Calculated properties

DFT-PBEsol predicts that W2GeSi3 in Cm, monoclinic has an atomic volume of 13.8 Å3/atom.

PET-OMAD-S (machine-learned potential) predicts that Lu4SeS3 in Cmmm, orthorhombic has an atomic volume of 19.6 Å3/atom.

DFT-PBEsol gives InTi2N in R3m, rhombohedral ((11-20) biaxial strain, ε = -4.5%) an atomic volume of 13.3 Å3/atom.

DFT-r2SCAN predicts that CsLi2AsO4 in I-42m has an atomic volume of 14.8 Å3/atom.

r2SCAN+rVV10 predicts that tritin tetroxide in P21/c, monoclinic ((100) biaxial strain, ε = -3%) has an atomic volume of 15.5 Å3/atom.

DFT-PBEsol predicts that Mg5CaSe6 in C2/m, monoclinic has an atomic volume of 21.1 Å3/atom.

optPBE-vdW gives Ti3SiGe in Cmcm, orthorhombic an atomic volume of 16.9 Å3/atom.

DFT-PBEsol predicts that Ti3Si4C7 in R3m (at 3 GPa) has an atomic volume of 11.2 Å3/atom.

DFT-PBEsol predicts that CdAs2 in I4122 (-0.8% biaxial strain in the (100) plane) has an atomic volume of 24.4 Å3/atom.

DFT-r2SCAN predicts that BAl3P4 in Amm2 has an atomic volume of 18.2 Å3/atom.

DFT-PBEsol predicts that Ag4Cu4Ru in I4/mmm, tetragonal has an atomic volume of 14.0 Å3/atom.

In experiments on CuPd (Pm-3m), the volume is 13.34 Å³/atom (diffraction). rSCAN gives β-CuPd an atomic volume of 13.3 Å3/atom.